At the Stillinger-Weber (force field) level, wurtzite ZnS [P63mc] (+1.5% uniaxial strain along [1-100]) shows a cell volume per atom of 19.8 Å³ per atom. When unstrained ZnS (P63mc) is measured, the volume is 19.81 Å³/atom (diffraction).

According to PBE+D3(BJ), Cu3Al5 [Pmm2] (-1.5% uniaxial strain along [001]) has a density of states N(E) averaged over approximately EF ± 0.2 eV of 0.335 states/eV per atom.